FeCoO4, sheet, +2% biaxial strain in its plane by PBE+U => total magnetic moment per atom 0.83 μB/atom
CrWMoC2 (R3m), on the lattice of TiWMoC2 by DFT-r2SCAN => total magnetic moment per atom 0.31 μB/atom
Ni3PdCo2Ru2 (Pmm2) by LDA (VWN) => total magnetic moment per atom 0.49 μB/atom
CoIr2Ru3 (P-3m1), +1.5% uniaxial strain along [0001], other dimensions held by DFT-r2SCAN => total magnetic moment per atom 0.39 μB/atom
Ru3VZr2Si3 (Amm2) by SCAN => total magnetic moment per atom 0.15 μB/atom
B2 FeCo (Pm-3m), -1% uniaxial strain along [110] by RPBE => total magnetic moment per atom 2.32 μB/atom [measured: unstrained FeCo (CuZn type, Pm-3m): saturation moment per atom = 2.35 μB (0 K, ordered state)]
Pd2Eu2Ge (Fdd2) by PBE+U => total magnetic moment per atom 2.82 μB/atom
Mn4SrO8 (R-3m) by PBE+U => total magnetic moment per atom 1.08 μB/atom
NiCo4Fe5 (P4/mmm) by WC => total magnetic moment per atom 2.20 μB/atom [measured: NiCo4Fe5 (alloy, Im-3m): saturation moment per atom = 2.126 μB (300 K, VSM saturation at room temperature)]
NiMn (Amm2), +3% uniaxial strain along [010], other dimensions held by DFT-r2SCAN => total magnetic moment per atom 0.00 μB/atom
Al12MoCrTi2 (P4/mmm), +2.25% uniaxial strain along [100] by revPBE => total magnetic moment per atom 0.11 μB/atom
FeLa2SiO6 (P-1) by DFT-PBE (remark: not the ground state) => total magnetic moment per atom 0.40 μB/atom
NbRuSr2O6 (I4/m), +0.8% biaxial strain in the (001) plane by DFT-r2SCAN => total magnetic moment per atom 0.10 μB/atom
CoAgCaAs2 (I-4m2), -1.5% biaxial strain in the (110) plane by DFT-PBEsol (remark: not the ground state) => total magnetic moment per atom 0.16 μB/atom
rutile manganese(II) fluoride by LDA+U (remark: not the ground state) => total magnetic moment per atom 1.67 μB/atom
tetragonal bilayer strontium ruthenate, +2% uniaxial strain along [100], other dimensions held by DFT-PBE => total magnetic moment per atom 0.34 μB/atom
NbRuO4 (Cmmm) by DFT-PBE => total magnetic moment per atom 0.17 μB/atom
NiCdCs2F6 (P4/mmm) by PBE+U => total magnetic moment per atom 0.00 μB/atom
SnMnO4 (Cmmm) by DFT (LDA) => total magnetic moment per atom 0.50 μB/atom
CrCoTe4 (P21/c) by DFT-PBEsol (remark: doubtful) => total magnetic moment per atom 0.21 μB/atom
Mo3VS7Se (P3m1), -1.5% biaxial strain in the (0001) plane by DFT (LDA) => total magnetic moment per atom 0.00 μB/atom
VSn2S5Se (P3m1), -1.6% uniaxial strain along [1-100] by rev-vdW-DF2 => total magnetic moment per atom 0.11 μB/atom
Co3Zr3Ge2Si (P-6) by DFT-r2SCAN (remark: doubtful) => total magnetic moment per atom 0.33 μB/atom
CrZn2Te3 (Imm2), at 3 GPa by DFT-PBEsol => total magnetic moment per atom 0.67 μB/atom
Mn2SrBaO5 (Pmc21), spins ferromagnetic by DFT-PBEsol => total magnetic moment per atom 0.89 μB/atom
CdCl2-type cobalt chloride, -0.8% uniaxial strain along [11-20] by r²SCAN+rVV10 => total magnetic moment per atom 1.00 μB/atom
CoNa5SO2 (P4/mmm) by PBE0 => total magnetic moment per atom 0.22 μB/atom
NiCo2Ru3 (P-3m1) by DFT-r2SCAN => total magnetic moment per atom 0.97 μB/atom
B20 manganese monosilicide (P213) by SCAN => total magnetic moment per atom 1.01 μB/atom [measured: saturation moment per atom = 0.2 μB (cubic B20, single crystal, SQUID magnetometry)]
NiO8Cl2, sheet, +1% biaxial strain in its plane by DFT-HSE06 => total magnetic moment per atom 0.18 μB/atom
orthorhombic iron selenide (Cmme), +1.5% biaxial strain in the (001) plane, other dimensions held by r²SCAN+rVV10 => total magnetic moment per atom 0.00 μB/atom
AlFeLa2O6 (R-3), +1.6% biaxial strain in the (0001) plane by DFT-PBEsol (remark: doubtful: the cells may be in different spin or electronic states, so their differences needn't come from the stated change) => total magnetic moment per atom 0.29 μB/atom